First-principles data

| formula | space group | case | method | remark | result | experiment |
|---|---|---|---|---|---|---|
| CoCO3 | R-3c | - | r²SCAN | not the ground state | length of lattice vector a 4.658 Å; cell parameter along the c axis 14.77 Å | a = 4.658, c = 14.958 Å (calcite type (cobalticalcite), 299 K, X-ray diffraction) |
| AsPTe3 | C2/m | nanosheet, 1 monolayer | r2SCAN+D3(BJ) | - | effective mass of electrons 0.13 m₀ | - |
| In2AlP2Sb(1 0 0) surface | Imm2 | thickness t = 10.5 Å | PBEsol+D3(BJ) | - | ionization potential 4.84 eV | - |
| MgPb(1 0 0) surface | Pmma | thickness t = 8.0 Å | PBEsol | - | surface energy 0.49 J m⁻² | - |
| L10 NiPd(1 1 0) surface | - | thickness t = 3.8 Å | PBEsol | - | mean distance to the closest neighbouring atom 2.451 Å; vertical distance between the film's topmost and bottommost nuclei 1.992 Å; minimum nearest-neighbour distance 2.409 Å | - |
| Hf2ZrCN2 | P3m1 | neutral Hf vacancy (next to 3 C and 3 N), 24-atom cell, from the pure elements | optB88-vdW | doubtful: it includes the strain energy of another functional's geometry | E_form 4.81 eV | - |
| Co2GeSi(1 0 0) surface | P21 | thickness t = 8.9 Å | LDA | doubtful: it includes the strain energy of another functional's geometry | surface energy 1.90 J m⁻² | - |
| marcasite-type nickel diarsenide(1 0 0) surface | - | thickness t = 4.7 Å | PBEsol | - | work function φ 4.80 eV | - |
| SnGeO4 | P21/c | (010) surface, 9.3 Å film | HSE03 | - | electron affinity χ 6.07 eV | - |
| Ga2AlP2As | P3m1 | (11-20) surface, 7.8 Å film | PBE+D3 | - | electron affinity χ 4.07 eV | - |
| titanium(IV) sulfide | P-3m1 | nanosheet, 5-layer slab | PBE+D3(BJ) | - | mean distance to the closest neighbouring atom 2.410 Å; separation of the outermost nuclei along the surface normal 25.14 Å; avg. interlayer spacing 5.567 Å | - |
| PdNiGe | P4/nmm | - | SevenNet-l3i5 (machine-learned potential) | - | V/N 13.9 Å³/atom | - |
| BeFeCoSi(1 1 0) surface | F-43m | thickness t = 5.6 Å | PBE | doubtful: it includes the strain energy of another functional's geometry | surface energy 2.80 J m⁻² | - |
| Pb5S4Te | P-1 | - | PET-OMat-S (machine-learned potential) | - | V/N 28.7 Å³/atom | - |
| AlTaN2O(0 1 0) surface | Cc | thickness t = 6.1 Å | PBE | - | surface energy 1.53 J m⁻² | - |
| indium monotelluride | P63/mmc | nanosheet, 3-layer slab | PBE+D3(BJ) | - | energy of cleavage 0.30 J m⁻² | - |
| Co2NiAl3 | P-3m1 | neutral cobalt vacancy (V_Co), vs. pure elements, 36 atoms/cell | MACE-MPA-0 (machine-learned potential) | - | E_form 0.95 eV | - |
| SnGe2 | P3m1 | - | PBE | - | density of electronic states g(E) within roughly 0.2 eV on either side of the Fermi level 0.061 states/eV per atom | - |
| LiCoAs(0 0 1) surface | P4/nmm | thickness t = 12.3 Å | r²SCAN | - | density of electronic states g(E) within roughly 0.2 eV on either side of the Fermi level 0.684 states/eV per atom | - |
| K2AlInTe4 | I-42m | - | PBEsol | - | calculated band gap Eg 1.23 eV | - |
| CuAl5 | P2/m | - | LDA | - | density of electronic states g(E) within roughly 0.2 eV on either side of the Fermi level 0.388 states/eV per atom | - |
| Al2AsP | P3m1 | (11-20) surface, 7.8 Å film | LDA | - | surface energy 0.88 J m⁻² | - |
| SrAu2(11-20) surface | P6/mmm | thickness t = 9.6 Å | PBE | - | calculated band gap Eg 0.00 eV | - |
| Al3N2P | Imm2 | neutral phosphorus vacancy (V_P), vs. pure elements, 30 atoms/cell | PBE | - | E_form 2.11 eV | - |
| HfZr2TiO8 | I-4 | vanadium-on-titanium substitution, substituted fraction x = 1/4 | r²SCAN | - | calculated widest band gap in the vicinity of the Fermi level 1.988 eV; calculated E_LUMO − E_HOMO 0.605 eV | - |
| W2MoSi6(1 0 0) surface | C2/m | thickness t = 11.7 Å | PBEsol | - | work function φ 4.46 eV | - |
| zirconium titanate | Pmc21 | - | PBEsol | - | length of lattice vector a 3.855 Å; unit-cell parameter b 9.344 Å; cell parameter along the c axis 6.130 Å | - |
| TiRu3O8 | R-3 | - | PBEsol | - | density of electronic states g(E) within roughly 0.4 eV on either side of the Fermi level 0.673 states/eV per atom | - |
| hP12-tungsten diboride | P63/mmc | - | r²SCAN | - | density of electronic states g(E) within roughly 0.4 eV on either side of the Fermi level 0.259 states/eV per atom | - |
| InGaO3(0001) surface | R-3 | thickness t = 14.3 Å | PBE | - | ionization potential 6.11 eV | - |
| beta-AlGaO3(1 0 0) surface | - | thickness t = 5.9 Å | LDA | - | calculated band gap Eg 2.82 eV | AlGaO3 (alloy, R-3c): band gap = 6.45 eV (film, XPS energy-loss onset) |
| HfZr2Ti3N6 | P1 | neutral Zr vacancy (site 2 of 2), 36-atom cell | r²SCAN | - | density of electronic states g(E) within roughly 0.4 eV on either side of the Fermi level 0.331 states/eV per atom | - |